DFT-PBE run on gallium monoarsenide (GaAs) (remark: doubtful) finished: unit-cell edge length a = 5.747 angstrom [experiment: a = 5.653 Å (zincblende, table headed low temperature)]
DFT-PBE run on IrSn2 (Fm-3m), Pt substituting for Ir, 12.5% Pt finished: unit-cell edge length a = 6.454 angstrom, average of the 8 shortest interatomic distances from the doping site = 2.831 angstrom, volumetric strain based on volume per atom = 0.712 %
r²SCAN+D3(BJ) run on TaWS2Se2 (#187), substitutional Sb on the Se site, 1 out of 8 finished: unit-cell edge length a = 3.313 angstrom, cell length c = 12.73 angstrom, average of the 3 shortest interatomic distances from the doping site = 2.777 angstrom, volumetric strain based on volume per atom = 1.196 %
DFT-PBE run on Co3Ni2Si10 (C2/m), Fe substituting for Co (site 2 of 2), 1 in 6 finished: unit-cell edge length a = 6.586 angstrom, lattice parameter b = 19.08 angstrom, cell length c = 3.789 angstrom, average of the 8 shortest interatomic distances from the doping site = 2.315 angstrom, volumetric strain based on volume per atom = 0.209 %
PBE+D3(BJ) run on PtSSe (#11), substitutional P on the Se site, doped with 12.5% phosphorus finished: unit-cell edge length a = 4.685 angstrom, lattice parameter b = 3.671 angstrom, cell length c = 6.348 angstrom, average of the 3 shortest interatomic distances from the doping site = 2.398 angstrom, volumetric strain based on volume per atom = -2.034 %
DFT-PBEsol run on B20 cobalt monosilicide (#198), substitutional Ge on the Si site, 1 out of 16 finished: unit-cell edge length a = 4.399 angstrom, average of the 13 shortest interatomic distances from the doping site = 2.550 angstrom, volumetric strain based on volume per atom = 0.814 %
DFT (r2SCAN) run on niobium(II) oxide (NbO) (#221), substitutional Bi on the Nb site, 1 out of 12 finished: unit-cell edge length a = 4.269 angstrom, average of the 4 shortest interatomic distances from the doping site = 2.310 angstrom, volumetric strain based on volume per atom = 3.773 %
DFT (r2SCAN) run on aluminium nitride (AlN), substitutional Ga on the Al site, 1 out of 36 finished: unit-cell edge length a = 3.109 angstrom, cell length c = 4.985 angstrom, average of the 4 shortest interatomic distances from the doping site = 1.942 angstrom, volumetric strain based on volume per atom = 0.260 %
DFT-PBEsol run on PtCuAl3 (#156), substitutional Ni on the Cu site, 1 out of 6 finished: unit-cell edge length a = 4.184 angstrom, cell length c = 5.027 angstrom, average of the 11 shortest interatomic distances from the doping site = 2.616 angstrom, volumetric strain based on volume per atom = -0.707 %
DFT-PBE run on Ni2PI (#8) finished: unit-cell edge length a = 6.522 angstrom, lattice parameter b = 3.714 angstrom, cell length c = 6.113 angstrom, theoretical density = 6.250 g/cm3, nearest-neighbor distance averaged over all atoms = 2.316 angstrom, angle β between the conventional lattice vectors a and c = 99.03 deg
DFT-PBEsol run on fcc titanium finished: unit-cell edge length a = 4.057 angstrom, theoretical density = 4.763 g/cm3, nearest-neighbor distance averaged over all atoms = 2.868 angstrom, minimum atomic pair distance r_min = 2.868 angstrom [experiment: Ti (P63/mmc): density 4.5 g/cm³ (wire); Ti (fcc, Fm-3m): a = 4.116 Å (film, nanostructure, nanocrystalline, ECR plasma sputtered on NaCl, X-ray and electron diffraction)]
DFT-PBE run on SnGe15 (#8), substitutional P on the Ge site (site 9 of 15), 1 out of 30 finished: unit-cell edge length a = 15.21 angstrom, lattice parameter b = 4.120 angstrom, cell length c = 14.13 angstrom, average of the 4 shortest interatomic distances from the doping site = 2.457 angstrom, volumetric strain based on volume per atom = -0.357 %
DFT (LDA) run on K2PtS2 (#12), substitutional Ga on the Pt site, 1 out of 7 finished: unit-cell edge length a = 7.778 angstrom, lattice parameter b = 9.187 angstrom, cell length c = 3.583 angstrom, average of the 4 shortest interatomic distances from the doping site = 2.344 angstrom, volumetric strain based on volume per atom = 0.762 %
DFT (LDA) run on fluorite-type nickel disilicide, substitutional Bi on the Si site, doped with 25% bismuth finished: unit-cell edge length a = 5.735 angstrom, average of the 4 shortest interatomic distances from the doping site = 2.633 angstrom, volumetric strain based on volume per atom = 22.40 %
DFT-PBEsol run on Cs6Cl5Br (Cmmm) finished: unit-cell edge length a = 8.192 angstrom, lattice parameter b = 24.58 angstrom, cell length c = 4.095 angstrom
DFT-PBE run on CdHgSe2 (#115), substitutional Al on the Hg site, 25% Al-doped, under +0.5% (001) epitaxial strain finished: unit-cell edge length a = 4.435 angstrom, cell length c = 6.102 angstrom, average of the 4 shortest interatomic distances from the doping site = 2.495 angstrom, volumetric strain based on volume per atom = -1.288 %
DFT-PBEsol run on GaAl2P3 (Imm2), Ge substituting for Ga, under -2% of biaxial strain in the (100) plane ({110} on the underlying cubic axes), 1 in 5 finished: unit-cell edge length a = 3.785 angstrom, lattice parameter b = 3.937 angstrom, cell length c = 16.04 angstrom, average of the 4 shortest interatomic distances from the doping site = 2.360 angstrom, volumetric strain based on volume per atom = 0.561 %
DFT (r2SCAN) run on Mo5B6 (#65) finished: unit-cell edge length a = 3.078 angstrom, lattice parameter b = 22.37 angstrom, cell length c = 3.147 angstrom
DFT-PBE run on CoWP (#62) finished: unit-cell edge length a = 5.783 angstrom, lattice parameter b = 3.751 angstrom, cell length c = 6.746 angstrom, theoretical density = 12.43 g/cm3, nearest-neighbor distance averaged over all atoms = 2.251 angstrom, minimum atomic pair distance r_min = 2.184 angstrom
DFT-PBEsol run on Mg2TiGeO6 (R3), In substituting for Ti, 1 in 4 finished: unit-cell edge length a = 5.058 angstrom, cell length c = 13.78 angstrom, average of the 6 shortest interatomic distances from the doping site = 2.136 angstrom, volumetric strain based on volume per atom = 1.797 %
DFT-PBE run on BaYAs (I4/mmm) finished: unit-cell edge length a = 4.432 angstrom, cell length c = 17.56 angstrom, theoretical density = 5.799 g/cm3, nearest-neighbor distance averaged over all atoms = 2.957 angstrom, minimum atomic pair distance r_min = 2.869 angstrom
DFT-PBEsol run on bcc elemental iron (#229), Mo at a substitutional site, 1 out of 32 (remark: doubtful) finished: unit-cell edge length a = 2.801 angstrom, average of the 8 shortest interatomic distances from the doping site = 2.460 angstrom, volumetric strain based on volume per atom = 1.667 %
DFT-PBEsol run on Bi2Sb4Se2Te7 (P1), Sn substituting for Bi (next to 2 Se and 4 Te), 1 in 4 finished: unit-cell edge length a = 4.203 angstrom, lattice parameter b = 10.22 angstrom, cell length c = 11.28 angstrom, average of the 6 shortest interatomic distances from the doping site = 3.046 angstrom, volumetric strain based on volume per atom = -1.765 %
DFT-PBE run on RuCuAl (#69) finished: unit-cell edge length a = 4.692 angstrom, lattice parameter b = 7.691 angstrom, cell length c = 9.128 angstrom
DFT-PBE run on Li4PdCdIn2 (R3m), Au substituting for Cd, 1 in 4 finished: unit-cell edge length a = 4.627 angstrom, cell length c = 22.84 angstrom, average of the 14 shortest interatomic distances from the doping site = 3.017 angstrom, volumetric strain based on volume per atom = -1.346 %
DFT-PBEsol run on Ge2STe (#8), substitutional B on the Ge site (site 1 of 2), 1 out of 18 finished: unit-cell edge length a = 7.247 angstrom, lattice parameter b = 3.956 angstrom, cell length c = 6.697 angstrom, average of the 6 shortest interatomic distances from the doping site = 2.603 angstrom, volumetric strain based on volume per atom = 0.410 %
DFT-PBEsol run on delafossite copper indium oxide finished: unit-cell edge length a = 3.310 angstrom, cell length c = 17.31 angstrom, theoretical density = 6.380 g/cm3, nearest-neighbor distance averaged over all atoms = 1.915 angstrom, minimum atomic pair distance r_min = 1.824 angstrom [experiment: a = 3.29, c = 17.39 Å (3-layer polytype, powder)]
PBE+D3(BJ) run on PtSTe (#156), substitutional As on the Te site, 1 out of 9 finished: unit-cell edge length a = 3.819 angstrom, cell length c = 4.723 angstrom, average of the 3 shortest interatomic distances from the doping site = 2.518 angstrom, volumetric strain based on volume per atom = -1.198 %
DFT-PBE run on phenacite-type trigermanium tetranitride finished: unit-cell edge length a = 8.157 angstrom, cell length c = 3.124 angstrom, theoretical density = 5.054 g/cm3, nearest-neighbor distance averaged over all atoms = 1.860 angstrom, minimum atomic pair distance r_min = 1.858 angstrom [experiment: a = 8.028, c = 3.077 Å (β); Ge3N4 (rhombohedral, R-3): density 5.25 g/cm³ (pycnometry)]
rVV10 run on AsSbSe3 (Pnma) finished: unit-cell edge length a = 12.67 angstrom, lattice parameter b = 3.941 angstrom, cell length c = 10.96 angstrom
PBE+D3(BJ) run on Mo3Se4 (#166) finished: unit-cell edge length a = 3.125 angstrom, cell length c = 43.66 angstrom, theoretical density = 8.146 g/cm3, nearest-neighbor distance averaged over all atoms = 2.534 angstrom, average layer-to-layer distance = 14.55 angstrom [experiment: Mo3Se4 (R-3): density 6.8 g/cm³ (X-ray density from lattice parameters)]
DFT-PBE run on Pd4GeSi (#174) finished: unit-cell edge length a = 6.662 angstrom, cell length c = 6.981 angstrom